Computed values

As measured, Ga2O3 (C2/m) has a shear modulus of 79.9 GPa (single crystal, resonant ultrasound spectroscopy). As measured, Ga2O3 (β, C2/m) has a Young's modulus of 228 GPa (298 K, Voigt average of measured single-crystal stiffnesses). MACE-MPA-0+D3(BJ) (machine-learned potential) gives gallium oxide in P6₃/mmc, #194 a shear modulus (Hill average) of 76.74 GPa, a Young's modulus (Hill average) of 203.0 GPa, an elastic constant C11 of 299.1 GPa, an elastic constant C12 of 203.0 GPa, an elastic constant C13 of 104.8 GPa and an elastic constant C33 of 304.3 GPa.
SevenNet-l3i5 (machine-learned potential) predicts that SnGaYSi in P4/mmm, #123 has a shear modulus (Hill average) of 9.67 GPa, a Young's modulus (Hill average) of 27.45 GPa, an elastic constant C11 of 76.09 GPa, an elastic constant C12 of 54.70 GPa, an elastic constant C13 of 44.19 GPa and an elastic constant C33 of 71.52 GPa.
PET-OMat-S (machine-learned potential) predicts that Co2CuAl4 in I4/mmm has a shear modulus (Hill average) of 33.85 GPa, a Young's modulus (Hill average) of 91.73 GPa, an elastic constant C11 of 166.2 GPa, an elastic constant C12 of 72.93 GPa, an elastic constant C13 of 83.61 GPa and an elastic constant C33 of 138.4 GPa.
PET-OMat-S (machine-learned potential) predicts that AuGeSb in F-43m, #216 has a shear modulus (Hill average) of 6.38 GPa, a Young's modulus (Hill average) of 18.66 GPa, an elastic constant C11 of 99.89 GPa, an elastic constant C12 of 75.71 GPa, an elastic constant C44 of 4.03 GPa and a Poisson's ratio (Hill average) of 0.463.
EAM (force field) predicts that Ni₃Pt₄Co₂ in C2/m, #12 has a shear modulus (Hill average) of 49.63 GPa, a Young's modulus (Hill average) of 137.5 GPa, a Poisson's ratio (Hill average) of 0.385, a longitudinal speed of sound in a polycrystal of 4.095 km/s, a transverse speed of sound in a polycrystal of 1.769 km/s and an elastic Debye temperature of 256.4 K.
PBEsol predicts that HgLi₂SiS₃Se in Cm, #8 has a shear modulus (Hill average) of 17.23 GPa, a Young's modulus (Hill average) of 45.58 GPa, a Poisson's ratio (Hill average) of 0.323, a longitudinal speed of sound in a polycrystal of 3.997 km/s and a transverse speed of sound in a polycrystal of 2.044 km/s.
SevenNet-l3i5 (machine-learned potential) predicts that ordered Sn₀.₂Ge₀.₈S₀.₄Te₀.₆ in Cm, #8 has a shear modulus (Hill average) of 12.47 GPa, a Young's modulus (Hill average) of 32.74 GPa, a Poisson's ratio (Hill average) of 0.313, a longitudinal speed of sound in a polycrystal of 2.930 km/s, a transverse speed of sound in a polycrystal of 1.528 km/s and an elastic Debye temperature of 170.5 K.
MACE-MPA-0 (machine-learned potential) gives CdTl₂SiS₄ in I-42m, #121 a shear modulus (Hill average) of 9.96 GPa, a Young's modulus (Hill average) of 26.57 GPa, an elastic constant C11 of 41.10 GPa, an elastic constant C12 of 16.38 GPa, an elastic constant C13 of 12.77 GPa and an elastic constant C33 of 82.17 GPa.
SevenNet-0 (machine-learned potential) predicts that Pt₄Co₂FeMn in Pmm2, #25 has a shear modulus (Hill average) of 44.87 GPa, a Young's modulus (Hill average) of 122.5 GPa, a Poisson's ratio (Hill average) of 0.365, a longitudinal speed of sound in a polycrystal of 3.734 km/s, a transverse speed of sound in a polycrystal of 1.722 km/s and an elastic Debye temperature of 240.6 K.
PET-MAD-S 1.6 (machine-learned potential) gives Lu2SbTe in Fd-3m a shear modulus (Hill average) of 36.82 GPa, a Young's modulus (Hill average) of 93.32 GPa, an elastic constant C11 of 173.2 GPa, an elastic constant C12 of 13.63 GPa, an elastic constant C44 of 20.64 GPa and a Poisson's ratio (Hill average) of 0.267.
PET-OMat-S (machine-learned potential) gives CrNb₂Ta₃C₆ in P3m1, #156 a shear modulus (Hill average) of 166.6 GPa, a Young's modulus (Hill average) of 415.6 GPa, an elastic constant C11 of 500.0 GPa, an elastic constant C12 of 162.3 GPa, an elastic constant C13 of 180.7 GPa and an elastic constant C33 of 422.0 GPa.
r2SCAN predicts that KZnP in P-6m2 has a shear modulus (Hill average) of 29.04 GPa, a Young's modulus (Hill average) of 70.63 GPa, an elastic constant C11 of 125.9 GPa, an elastic constant C12 of 34.60 GPa and an elastic constant C13 of 8.16 GPa.